Computed values

compound & space group & system & method & remark & result & measured \\
\hline
In$_{2}$Ru & P4/mmm & - & r²SCAN+SOC & - & electronic density of states near the Fermi level (within about 0.4 eV) 0.449 states/eV per atom & - \\
Ga$_{2}$Au$_{2}$ZrMg$_{2}$ & R-3m & - & PET-MAD-S 1.6 (machine-learned potential) & - & elastic modulus C$_{44}$ 53.28 GPa; ν$_{VRH}$ 0.288; longitudinal wave velocity of the polycrystalline aggregate 4.333 km s⁻¹; v$_{t}$ (polycrystal) 2.364 km s⁻¹; θ$_{D}$^el 296.2 K & - \\
PdAgCsSe$_{2}$ & Imm2 & - & DFT-HSE06 & - & computed lowest direct bandgap 1.061 eV; harmonic average of the effective mass of holes over crystal directions 0.643 m_0 & - \\
Fe2ZnSi & P4/mmm & +3% uniaxial strain along [001] & DFT (LDA) & - & computed band gap E$_{g}$ 0.00 eV & - \\
R-phase TiNi & P-3 & - & PET-OMAD-S (machine-learned potential) & - & average volume per atom 13.1 Å^3/atom & volume = 13.66 Å³/atom (diffraction) \\
Mg2SnGeS6 & R3 & - & HSE06+D3(BJ) & - & computed band gap E$_{g}$ 2.12 eV & - \\
lithiotantite (Ta$_{3}$LiO$_{8}$) & - & - & DFT-PBEsol & without LO-TO splitting & highest phonon wavenumber at q = 0 (without LO–TO splitting) 910 1/cm & - \\
InLaCd$_{2}$Si & I4mm & - & DFT-HSE06 & doubtful: it includes the strain energy of another functional's geometry & formation enthalpy -0.34 eV atom⁻¹ & - \\
ordered Cs$_{0.5}$K$_{0.5}$ZnSb$_{0.75}$P$_{0.25}$ & Cm & uniaxial strain ε = +0.8% along [001] & DFT-HSE06 & - & longest Cs–neighbour distance in the first coordination sphere 4.554 Å; strain averaged over the two transverse directions -0.151 % & - \\
ScBi$_{3}$S$_{3}$Te$_{3}$ & Pm & - & r²SCAN+rVV10 & - & formation enthalpy -0.76 eV atom⁻¹ & - \\
MnCuO$_{2}$ & P-1 & uniaxial strain ε = -0.5% along [100] & DFT-PBEsol & - & average volume per atom 11.1 Å^3/atom & unstrained MnCuO2 (C2/m): volume = 11.38 Å³/atom (diffraction) \\
AlY$_{3}$La$_{4}$O$_{12}$ & P-1 & biaxial ε$_{∥}$ = +1.2%, (100) plane & DFT-PBEsol & - & computed lowest direct bandgap 4.272 eV & - \\
ordered Mg$_{0.5}$Zn$_{0.5}$Se & P3m1 & - & DFT-r2SCAN & - & a 4.097 Å; c 20.16 Å; theoretical density 4.209 g/cc; mean distance to the closest neighbouring atom 2.489 Å; smallest first-neighbour distance of magnesium 2.530 Å; longest Mg–neighbour distance in the first coordination sphere 2.576 Å & - \\
InCu$_{5}$F$_{8}$ & C2/m & - & DFT-HSE06 & - & formation enthalpy -1.55 eV atom⁻¹ & - \\
C$_{6}$H$_{14}$N$_{4}$O$_{4}$S$_{2}$ & P-1 & - & rVV10 & - & formation enthalpy -0.44 eV atom⁻¹ & - \\
rock-salt MgS & - & - & AM05 & - & computed lowest direct bandgap 3.696 eV & - \\
BiZnHf & I4/mmm & - & DFT-r2SCAN & - & computed band gap E$_{g}$ 0.00 eV & - \\
orthorhombic PdGe & - & P = 2.5 GPa & optPBE-vdW & - & electronic density of states near the Fermi level (within about 0.2 eV) 0.262 states/eV per atom & - \\
CoSi$_{4}$O$_{10}$ & P4/ncc & - & HSE06+D3 & - & maximum local spin moment 2.245 μB & - \\
cubic spinel Rh$_{2}$CuO$_{4}$ & - & - & DFT-r2SCAN & - & computed band gap E$_{g}$ 0.00 eV & - \\
Cu4Ag2Al9 & C2/m & -0.75% uniaxial strain along [010] & AM05 & - & electronic density of states near the Fermi level (within about 0.4 eV) 0.317 states/eV per atom & - \\
SrCaIr2O6 & C2/m & - & optB86b-vdW & - & magnetization M 0.07 Bohr magnetons per atom & - \\
SnIrMnTi & F-43m & - & DFT-HSE06 & - & formation enthalpy -0.28 eV atom⁻¹ & - \\
ordered Si$_{0.4}$Ge$_{0.6}$ & R3m & P = 3 GPa & DFT-PBEsol & - & average volume per atom 20.8 Å^3/atom & - \\